DFT results

Task: estimate the Stillinger-Weber (force field) result for ordered HgSe₀.₅Te₀.₅ in P4̄m2, no. 115.
Answer: Voigt–Reuss–Hill shear modulus 16.10 GPa, Hill Young's modulus E_H 43.29 GPa, stiffness matrix element C11 69.30 GPa, stiffness matrix element C12 31.13 GPa, stiffness matrix element C13 38.63 GPa and stiffness matrix element C33 62.68 GPa

Task: estimate the PET-OMAD-S (machine-learned potential) result for Ag₃AuPd₃Sb in Pmmm, no. 47.
Answer: lowest q = 0 optical phonon frequency ν_opt (minus sign if imaginary) 66.30 cm^-1

Q: What does PBE0 give for BaGe₂O₇Sn in Imma, no. 74?
A: The theoretical minimum direct energy gap is 3.244 eV.

Task: estimate the PBE result for Cr₂MgO₄ in Cmc2₁, no. 36.
Answer: longest O bond length in the first coordination shell 2.267 angstrom

Q: What does LDA give for W in Im-3m?
A: The bulk elastic modulus is 337 GPa.
Measurements on it find a bulk modulus of 310 GPa (soft).

Q: What does B3LYP give for GeMgO₆Sn₂ in R3, no. 146?
A: The theoretical minimum direct energy gap is 3.629 eV.

Task: estimate the PBEsol result for O₆PbSrTi₂ in I4̄2m, no. 121 (biaxially strained by +1.5% in the (001) plane).
Answer: lattice strain perpendicular to the (001) planes -1.107 %

Task: estimate the PBE result for Co2SiO4 in Fd-3m.
Answer: spin polarization P close to the Fermi level -99.53 % and maximum site-projected spin moment 2.552 Bohr magnetons
Experiment gives Co2SiO4 (orthorhombic, Pnma) an ordered moment of 3.3 μB (for Co, 4.2 K).

Q: What does LDA give for ordered Ta₀.₅Nb₀.₅C in P6̄m2, no. 187 (biaxially strained by -2.4% in the (0001) plane)?
A: The lattice strain perpendicular to the (0001) planes is 1.095 %.

Q: What does MACE-MPA-0 (machine-learned potential) give for spinel Co₃Se₄?
A: The bulk elastic modulus is 100 GPa.

Task: estimate the MACE-MPA-0 (machine-learned potential) result for tetragonal As₂BaNi₂ in I4/mmm, no. 139 (biaxially strained by +1.5% in the (001) plane).
Answer: average volume per atom 20.4 A^3/atom

Q: What does MACE-MPA-0 (machine-learned potential) give for KCu2AuO2 in Imm2?
A: The average volume per atom is 19.2 A^3/atom.

Task: estimate the optB88-vdW result for 2H-Se₂W (+1% [11̄00] uniaxial strain) (remark: doubtful).
Answer: electron effective mass 0.48 m_0

Q: What does non-SCC DFTB+LJ (tight binding) give for h-BN in P6₃/mmc, no. 194 (biaxially strained by +1.2% in the (0001) plane) (remark: doubtful)?
A: The direction-averaged hole mass m_h (harmonic mean) is 0.999 m_0.

Q: What does PBE give for a sheet of BiInSe3 (+1.2% uniaxial strain in its plane, at right angles to a shortest lattice vector)?
A: The lattice parameter a is 4.063 angstrom, the b lattice parameter is 7.200 angstrom, the mean nearest-neighbour (NN) spacing is 2.795 angstrom, the geometric thickness (center to center of the outermost atoms) is 6.786 angstrom, the shortest Se–neighbor distance in the first coordination shell is 2.733 angstrom and the longest Se bond length in the first coordination shell is 3.152 angstrom.

Task: estimate the LDA result for HfSnTe₄ in P3̄m1, no. 164.
Answer: average volume per atom 29.1 A^3/atom

Task: estimate the r2SCAN+D3(BJ) result for Al₂AsInP₂ in Cm, no. 8.
Answer: theoretical minimum direct energy gap 2.022 eV

Q: What does PBEsol give for a sheet of GeSb₂Te₄?
A: The electron effective mass is 0.08 m_0.

Task: estimate the MACE-MPA-0 (machine-learned potential) result for YTaO4 in P-4m2.
Answer: average volume per atom 11.7 A^3/atom
When YTaO4 (P2/c) is measured, the volume is 12.22 Å³/atom (diffraction).

Task: estimate the SevenNet-l3i5 (machine-learned potential) result for ZrFeP in P-62m.
Answer: bulk elastic modulus 222 GPa

Q: What does LDA give for ordered Ba₀.₅Sr₀.₅ZrO₃ in Pmm2, no. 25 (+1.5% [001] uniaxial strain)?
A: The electron effective mass is 0.57 m_0.

Q: What does r2SCAN+SOC give for rock-salt TiN in Fm-3m?
A: The mean density of states in a window of roughly ±0.2 eV centred on E_F is 0.406 states/eV per atom and the mean Fermi speed is 7.306 10⁵ m/s.

Q: What does GW (G₀W₀@PBE) give for ordered In₀.₂₅Ga₀.₂₅Al₀.₅N in P3m1, no. 156 (+1% [0001] uniaxial strain)?
A: The theoretical bandgap energy is 2.02 eV.

Q: What does PBE+D3(BJ) give for ordered W₀.₅Mo₀.₅SSe in P3m1, no. 156 (biaxially strained by +2% in the (0001) plane)?
A: The theoretical bandgap energy is 0.56 eV.
When W0.5Mo0.5SSe (alloy, P63/mmc) is measured, the optical gap is 1.74 eV (nanostructure, UV-Vis absorbance).